First-principles data

Ag3VO4 [C2/c] (-2.25% biaxial strain in the (001) plane) was studied in DFT (PBEsol), where its harmonic mean of the directional hole effective masses equals 1.085 m0, its strain energy equals 2.489 meV/atom and its mean in-plane stress σ_∥ (positive = tensile) equals -1.300 GPa.

Within DFT (PBEsol), CsCaH3 [Pm-3m] is found to have a lowest optical-branch frequency at the BZ center (negative for an imaginary mode) of 114.1 1/cm, a mean clamped-ion dielectric constant of 3.666, a n_avg (long-wavelength limit, mean over directions) of 1.915 and a birefringence (n_e − n_o) of 0.000.

Within PET-OMat-S+D3(BJ) (machine-learned potential), C10Ge7SiSn2 [C2, #5] (strained +2.25% in shear between [100] and [001]) is found to have a strain energy of 3.613 meV/atom and a tangential stress of 3.949 GPa.

Within DFT (PBE), the indium gallium phosphide InGa2P3 [Cm, #8] (+1.5% [100] uniaxial strain) is found to have an effective mass of electrons of 0.12 m0.

YGa2 [P6/mmm] was studied in DFT (PBEsol), where its incompressibility equals 82 GPa.

Within r2SCAN0, Br2Cl2MnZn [C2/m, #12] is found to have a largest local spin magnetic moment μ_spin of 4.532 Bohr magnetons.

Within revTPSS, CuAl2-type chromium diantimonide [I4/mcm, #140] (ferromagnetic (110) planes stacked antiferromagnetically) is found to have an electronic DOS in a window of about ±0.4 eV centered on the Fermi energy of 0.608 states/eV per atom and a largest local spin magnetic moment μ_spin of 2.505 Bohr magnetons. Experiment gives CrSb2 (orthorhombic marcasite, Pnnm) an ordered moment of 1.9 μB (for Cr, neutron diffraction).

Within r2SCAN+D3(BJ), aurous chloride [P42/ncm, #138] is found to have a density ρ of 7.893 g/cm^3, a cell parameter a of 4.264 angstrom and a c of 10.76 angstrom. Measurements on AuCl (orthorhombic) find a density of 7.6 g/cm³ (298 K).

Within PBE+D3(BJ), the molybdenum rhenium sulfide MoReS4 [P-3m1, #164] (at 6 GPa) is found to have a (V − V_0)/V_0 of -7.775 %.

Within MACE-MPA-0 (machine-learned potential), rutile molybdenum(IV) oxide is found to have a polycrystalline shear modulus in the Voigt-Reuss-Hill approximation of 68.09 GPa, a modulus of elasticity (Hill average) of 185.1 GPa, a C11 of 253.4 GPa, a C12 of 198.6 GPa, a C13 of 183.3 GPa and a C33 of 357.4 GPa.

zinc-blende Si0.5Ge0.5 (strained +5.4% in shear between [110] and [001]) was studied in DFT (r2SCAN), where its low-frequency dielectric constant equals 13.

NiMoP2 [P63/mmc] (+2.4% uniaxial strain along [0001]) was studied in DFT (PBE), where its average transverse strain equals -0.776 %.

A 2D form of tantalum(IV) selenide (in-plane strain: -1%, biaxial) was studied in DFT (PBE), where its electronic DOS in a window of about ±0.2 eV centered on the Fermi energy equals 0.833 states/eV per atom, its strain energy equals 2.861 meV/atom and its mean in-plane 2D stress (positive = tensile) equals -1.353 N/m.

Within DFT (LDA), the chromium manganese telluride CrMnTe2 [Pnnm, #58] (+1.5% equibiaxial strain in (001)) is found to have an atomic volume of 19 Å^3/atom.

Within WC, PbTi2HfO6 [P4/mmm] is found to have an electronic DOS in a window of about ±0.2 eV centered on the Fermi energy of 0.291 states/eV per atom.

Within DFT (r2SCAN), CoCu intermetallic [P-6m2, #187] is found to have an atomic volume of 11 Å^3/atom.

Within r2SCANh, the cesium niobium tungsten oxide CsNbWO6 [Imma, #74] (+1.5% equibiaxial strain in (100)) is found to have a calculated band gap E_g of 3.8 eV. In experiments on unstrained CsNbWO6 (alloy, Fd-3m), the band gap is 3.5 eV (diffuse reflectance).

the gallium aluminum antimonide Ga6AlSb7 [R3m, #160] was studied in DFT (PBE), where its formation energy per atom equals -0.2 eV per atom.

ordered InSb0.5As0.5 [F-43m, #216] was studied in DFT (PBE) (remark: doubtful: it includes the strain energy of another functional's geometry), where its ΔE relative to the P-4m2 configuration equals 3.227 meV/atom.

Within DFT (r2SCAN), a 2D form of Bi2Se2Te is found to have an ionization energy of 6.2 eV.

Within PET-OMat-S (machine-learned potential), the strontium manganese oxide Sr2MnO4 [I4/mmm, #139] is found to have an atomic volume of 13 Å^3/atom. In the lab, it shows a volume of 12.80 Å³/atom (diffraction).

C7Si [P3m1, #156] was studied in HSE06@PBE, where its calculated E_g^dir equals 4.358 eV.

CoCu3 intermetallic [R-3m, #166] (-1.5% equibiaxial strain in (11-20)) was studied in MACE-MPA-0 (machine-learned potential), where its atomic volume equals 11 Å^3/atom.

Within PET-OMAD-S (machine-learned potential), Al2AsGa2N3 [Pm, #6] (+1% [100] uniaxial strain) is found to have an atomic volume of 13 Å^3/atom.